CdCl2-type NiCl2: theory against experiment

Cohesive energy
- calculated, r²SCAN: 3.49 eV/atom
- calculated, RPA, on the r²SCAN+U+rVV10 structure: 3.17 eV/atom
- calculated, r²SCAN+rVV10: 3.64 eV/atom
- measured: 3.33 eV per atom

Band gap
- calculated, B3LYP: 3.89 eV
- calculated, LDA: 0.57 eV
- calculated, LDA+U: 2.67 eV
- calculated, MS2: 2.44 eV
- calculated, mBJ: 3.72 eV
- calculated, r²SCAN: 2.21 eV
- calculated, rev-vdW-DF2: 0.82 eV
- calculated, HSE06: 4.23 eV
- calculated, r²SCAN+D3: 2.35 eV
- calculated, PBE: 1.04 eV
- calculated, PBEsol: 0.86 eV
- calculated, PBE0: 4.76 eV
- calculated, rVV10: 1.06 eV
- calculated, PBE+U: 3.12 eV
- measured: 4.7 eV (single crystal, 100 K, photoconductivity)

Bulk modulus
- calculated, vdW-DF-cx: 30.28 GPa
- calculated, LDA: 39.99 GPa
- calculated, rVV10: 32.47 GPa
- calculated, r²SCAN+U+rVV10: 31 GPa
- calculated, r²SCAN+U: 21 GPa
- calculated, rev-vdW-DF2: 31.9 GPa
- calculated, r²SCAN+rVV10: 32 GPa
- measured: 25.3 GPa

Volume
- calculated, MACE-MPA-0 (a learned potential that was trained on PBE), at its own relaxed structure and not DFT's: 23.75 Å³/atom
- calculated, r²SCAN+D3: 19.72 Å³/atom
- calculated, PBE0: 23.31 Å³/atom
- calculated, vdW-DF3-opt2: 19.23 Å³/atom
- calculated, r²SCAN-L: 20.88 Å³/atom
- calculated, LDA: 18.03 Å³/atom
- calculated, PBE+U: 24.54 Å³/atom
- calculated, r²SCAN: 20.82 Å³/atom
- calculated, HSE06: 23.35 Å³/atom
- calculated, LAK: 20.89 Å³/atom
- calculated, PBE: 23.5 Å³/atom
- calculated, vdW-DF-C09: 18.31 Å³/atom
- calculated, MACE-MPA-0+D3(BJ) (machine-learned potential): 20.76 Å³/atom
- calculated, optB88-vdW: 19.78 Å³/atom
- measured: 20.31 Å³/atom (diffraction)

Curie-Weiss temperature
- calculated, r²SCAN+U+rVV10 fit to orders: 64 K
- calculated, r²SCAN+U+rVV10: 64 K
- measured: 67 K (magnetic susceptibility)

Formation energy
- calculated, LDA: -0.764 eV/atom
- calculated, PBE: -0.676 eV/atom
- calculated, vdW-DF-cx: -0.844 eV/atom
- calculated, MACE-MPA-0 (a learned potential that was trained on PBE), at its own relaxed structure and not DFT's: -0.594 eV/atom
- calculated, PBEsol: -0.675 eV/atom
- calculated, BEEF-vdW: -0.774 eV/atom
- calculated, r²SCAN+U: -1.044 eV/atom
- calculated, PBE+U: -1.037 eV/atom
- calculated, HSEsol: -1.25 eV/atom
- calculated, r²SCAN-L: -0.959 eV/atom
- calculated, vdW-DF3-opt2: -0.801 eV/atom
- calculated, MS2: -0.977 eV/atom
- calculated, HSE06: -1.267 eV/atom
- calculated, r²SCAN: -1.073 eV/atom
- measured: -305 kJ/mol, or -1.05 eV/atom (formation enthalpy, trigonal, 298 K)
- measured: -305.5 kJ/mol, or -1.055 eV/atom (formation enthalpy, CdCl2 type)

Density
- calculated, rVV10: 3.574 g/cm³
- calculated, r²SCAN+U+rVV10: 3.6 g/cm³
- calculated, PBE+D3(BJ): 3.67 g/cm³
- calculated, r²SCAN+U: 3.39 g/cm³
- calculated, r²SCAN+rVV10: 3.66 g/cm³
- calculated, rev-vdW-DF2: 3.694 g/cm³
- calculated, r²SCAN: 3.44 g/cm³
- measured: 3.55 g/cm³
- measured: 3.51 g/cm³ (hexagonal)
- measured: 3.544 g/cm³